Simulation summary

According to SevenNet-l3i5 (machine-learned potential), Sr2TiZrO6 in P4/mmm has an atomic volume of 13.5 Å^3/atom.

According to PET-OMAD-S (machine-learned potential), tetragonal CuSe3 in P4/mmm has an atomic volume of 21.7 Å^3/atom.

At the DFT-LDA level, rhombohedral ordered CdSe0.2Te0.8 in R3m shows an atomic volume of 31.4 Å^3/atom.

At the GFN1-xTB (tight binding) level, monoclinic WMo3S6Se2 in Cm (+3% biaxial strain in the (100) plane) (remark: doubtful: it relaxed to a cell whose proportions differ from the given one's by over 8%) shows an atomic volume of 19.0 Å^3/atom.

According to GGA-PBEsol, monoclinic ordered Hf0.5Ti0.5O2 in P2_1/c (+2% uniaxial strain along [100]) has an atomic volume of 11.4 Å^3/atom.

At the r²SCAN+rVV10 level, B2 AuLu in Pm-3m shows an atomic volume of 21.1 Å^3/atom. Experimentally, AuLu (Pm-3m) has a volume of 21.35 Å³/atom (diffraction).

At the PET-OMat-S (machine-learned potential) level, V5B2Si in I4/mcm (-1.6% biaxial strain in the (100) plane) shows an atomic volume of 11.0 Å^3/atom. Measurements on unstrained V5B2Si (I4/mcm) find a volume of 11.38 Å³/atom (diffraction).

At the GGA-PBEsol level, rock salt yttrium(III) nitride shows an atomic volume of 14.3 Å^3/atom. Measurements on it find a volume of 14.65 Å³/atom (diffraction).

At the SevenNet-0+D3(BJ) (machine-learned potential) level, monoclinic SbGaAlN3 in Cc shows an atomic volume of 12.9 Å^3/atom.

At the PET-OMAD-S+D3(BJ) (machine-learned potential) level, orthorhombic AgCuS (copper silver sulfide) in Cmcm (-3.6% biaxial strain in the (010) plane) (remark: doubtful: it relaxed to a cell whose proportions differ from the given one's by over 8%) shows an atomic volume of 15.5 Å^3/atom. Experimentally, unstrained AgCuS (Cmcm) has a volume of 18.00 Å³/atom (diffraction).

At the DFT-LDA level, NiIrCl6 in C2 (-3% uniaxial strain along [100]) shows an atomic volume of 18.7 Å^3/atom.

At the PBE+D3(BJ) level, trigonal Se in P3221 (+2.4% biaxial strain in the (11-20) plane) shows an atomic volume of 25.0 Å^3/atom. In the lab, unstrained Se (P3121) shows a volume of 27.26 Å³/atom (diffraction).

According to GGA-PBE, orthorhombic TiVCo2Si2 in Pmn2_1 (+1.5% biaxial strain in the (001) plane) has an atomic volume of 12.8 Å^3/atom.

At the r²SCAN+D3(BJ)-ATM level, monoclinic ordered Sc0.875In0.125N in C2/m shows an atomic volume of 11.5 Å^3/atom.

At the GGA-PBE level, orthorhombic TaW2MoP4 in Pmm2 (+1% uniaxial strain along [100]) shows an atomic volume of 15.0 Å^3/atom.

According to PBE+D3(BJ), Bi2Te3 in R-3m (+2.4% biaxial strain in the (0001) plane) has an atomic volume of 34.3 Å^3/atom. When unstrained Bi2Te3 (R-3m) is measured, the volume is 33.95 Å³/atom (diffraction).

According to PET-OMat-S (machine-learned potential), tetragonal ordered W0.75Mo0.25O3 in P4mm (+1% biaxial strain in the (001) plane) has an atomic volume of 14.5 Å^3/atom.

According to PET-OMat-S (machine-learned potential), L12 MnNi3 has an atomic volume of 11.2 Å^3/atom. As measured, MnNi3 (Pm-3m) has a volume of 11.60 Å³/atom (diffraction).

At the GGA-PBE level, Nb4AlC3 in P63/mmc shows an atomic volume of 13.0 Å^3/atom.

At the PBE+U level, hexagonal EuPrPt8C2 in P6/mmm shows an atomic volume of 16.8 Å^3/atom.

At the PET-OMat-S (machine-learned potential) level, beta-carborundum shows an atomic volume of 10.5 Å^3/atom. In the lab, it shows a volume of 10.35 Å³/atom (diffraction).

According to SevenNet-l3i5 (machine-learned potential), trigonal Al3P2As in P3m1 has an atomic volume of 21.6 Å^3/atom.

At the SevenNet-0 (machine-learned potential) level, orthorhombic BAl3As3Sb in Ima2 shows an atomic volume of 22.1 Å^3/atom.

According to GGA-PBEsol, Li4Cl3Br in P4/mmm has an atomic volume of 17.9 Å^3/atom.